{"compound": "orthorhombic ScInCdAl", "space_group": "Pmmm", "method": "DFT-r2SCAN", "remark": "without LO-TO splitting", "highest-frequency Γ mode without LO–TO splitting [1/cm]": 257}
{"compound": "tetragonal BaAg₂Pb₂", "space_group": "I4/mmm", "method": "DFT-r2SCAN", "remark": "without LO-TO splitting", "highest-frequency Γ mode without LO–TO splitting [1/cm]": 122}
{"compound": "Ti3Sn", "space_group": "Pm-3m", "system": "-0.5% uniaxial strain along [111]", "method": "PET-MAD-S 1.6 (machine-learned potential)", "E_strain [meV atom⁻¹]": 0.270, "uniaxial tensile stress (negative in compression) [GPa]": -0.888}
{"compound": "wurtzite ZnTe", "system": "(112̄0) plane strained biaxially by +2%", "method": "DFT-HSE06", "strain component in the direction normal to (112̄0) [%]": -1.311}
{"compound": "trigonal PtRh₂", "space_group": "P3̄m1", "method": "DFT-r2SCAN", "bulk resistivity at room temperature [μΩ cm]": 8}
{"compound": "tetragonal AlB₂N₂P", "space_group": "I4̄m2", "system": "+3% [110] uniaxial strain, lateral dimensions fixed", "method": "DFT-r2SCAN", "average distance from each atom to its closest neighbor [Å]": 1.795, "shortest B–neighbor distance in the first coordination shell [Å]": 1.744, "longest B bond length in the first coordination shell [Å]": 1.921}
{"compound": "hexagonal ZrAl₂", "space_group": "P6/mmm", "method": "DFT-r2SCAN", "remark": "without LO-TO splitting", "highest-frequency Γ mode without LO–TO splitting [1/cm]": 414}
{"compound": "orthorhombic Mn₂B₂Si", "space_group": "Cmmm", "system": "-2.4% (001) biaxial strain, out-of-plane dimension fixed", "method": "DFT-PBEsol", "remark": "without LO-TO splitting", "highest-frequency Γ mode without LO–TO splitting [1/cm]": 1033}
{"compound": "hexagonal MgV₄AlC₂", "space_group": "P6̄m2", "method": "DFT-HSE06", "V/N [Å3/atom]": 12}
{"compound": "Sc3Ru2Pt", "space_group": "P4/mmm", "method": "DFT-r2SCAN", "ρ_ab (phonon-limited, 300 K) [μΩ cm]": 6.667, "c-axis resistivity due to electron-phonon scattering at 300 K [μΩ cm]": 6.370, "electron-phonon coupling constant λ": 0.147, "average distance an electron travels between collisions at 300 K [nm]": 23.00}
{"compound": "rhombohedral Al₄BAs₅", "space_group": "R3m", "method": "LAK", "effective mass of electrons [m_0]": 0.15}
{"compound": "tetragonal FePt", "space_group": "P4/nmm", "method": "DFT-PBEsol", "formation energy [eV per atom]": -0.1, "measured": "FePt (P4/mmm): formation enthalpy -46 kJ/mol (high-temperature direct synthesis calorimetry)"}
{"compound": "trigonal Sn₆SiC", "space_group": "P3m1", "method": "DFT-PBEsol", "Debye temperature derived from elastic moduli [K]": 213.3}
{"compound": "monoclinic Si₃O₄", "space_group": "P2₁/c", "method": "rVV10", "frequency of the lowest Γ-point optical mode (negative values denote imaginary frequencies) [1/cm]": 142.8}
{"compound": "rhombohedral CdIrF₆", "space_group": "R3̄", "method": "HISS", "calculated bandgap energy [eV]": 3.3}
{"compound": "monoclinic FeCr₂S₄", "space_group": "C2/m", "method": "SevenNet-0 (machine-learned potential)", "frequency of the lowest Γ-point optical mode (negative values denote imaginary frequencies) [1/cm]": 89.57}